Computed values

In2GaPAs2 (Immm), at 2 GPa by r2SCAN -> DOS within ~0.2 eV of E_F 0.503 states/eV per atom
cubic ZrO2 (Fm-3m) by LAK -> theoretical bandgap 3.90 eV [experimental value: band gap 5.8 eV (cubic fluorite, indirect)]
Li3Ag (Fm-3m) by BLYP -> theoretical bandgap 0.00 eV
Co5Pd2SiGe3 (P-6m2), P = 6 GPa by PBEsol -> atomic volume 12.5 Å3/atom
MnTiO2Br2 (Pmm2) by rev-vdW-DF2 -> highest spin moment of any atom 4.304 Bohr magnetons
Al5P3As2 (R3m) by GFN1-xTB (tight binding) -> atomic volume 21.5 Å3/atom
Ag (Fm-3m) by PBE -> DOS within ~0.2 eV of E_F 0.274 states/eV per atom, Fermi-surface average of v_F 13.95 10⁵ m/s, Voigt–Reuss–Hill shear modulus 27.51 GPa, Young's modulus (Voigt–Reuss–Hill average) 74.96 GPa, second-order elastic constant C44 41.56 GPa, aggregate shear-wave velocity V_S 1.655 km/s [experimental value: shear modulus 29 GPa (polycrystal, cast block, average over directions, torsion), Young's modulus 79 GPa (polycrystal, 291 K, worked, static or longitudinal vibrations), C44 45.5 GPa (fcc, single crystal), transverse speed of sound 1.61 km/s (polycrystal, 295 K)]
cubic BaTiO3 (Pm-3m) by PET-OMAD-S+D3(BJ) (machine-learned potential) -> bulk modulus B_0 178 GPa [experimental value: bulk modulus 200 GPa (cubic perovskite)]
TiSiC2 (P3m1), +1.5% equibiaxial strain in (0001), other strain components zero by PBE+D2 -> orientationally averaged effective hole mass (harmonic average) 0.420 m₀, strain-induced change in total energy 7.182 meV per atom, mean in-plane normal stress in the tension-positive convention 6.666 GPa
BaCaHf2O6 (P4/mmm) by PBE (remark: doubtful: it includes the strain energy of another functional's geometry) -> heat of formation -3.36 eV atom⁻¹
Cd2TeS (P-4m2) by PBE -> average electron effective mass 0.06 m₀
TaGeSi (I4mm), -0.75% biaxial strain in the (001) plane by PBE -> DOS within ~0.2 eV of E_F 0.279 states/eV per atom, Fermi-surface average of v_F 7.577 10⁵ m/s, strain-induced change in total energy 2.003 meV per atom, mean in-plane normal stress in the tension-positive convention -2.689 GPa
In4GaAs5 (Imm2), +1.5% shear strain between [010] and [100] by r2SCAN -> strain-induced change in total energy 0.408 meV per atom, σ_shear 0.316 GPa
CdNiO2 (P3m1), constrained to the CdZnO2 lattice by PBEsol -> DOS within ~0.2 eV of E_F 0.529 states/eV per atom, Fermi-surface average of v_F 1.668 10⁵ m/s, spin polarization P close to the Fermi level -90.10 %, highest spin moment of any atom 1.527 Bohr magnetons
ScVH2 (Pmmm) by PET-MAD-S 1.6 (machine-learned potential) -> atomic volume 10.3 Å3/atom
TaRuO4 (Pmn21) by PBEsol -> heat of formation -1.99 eV atom⁻¹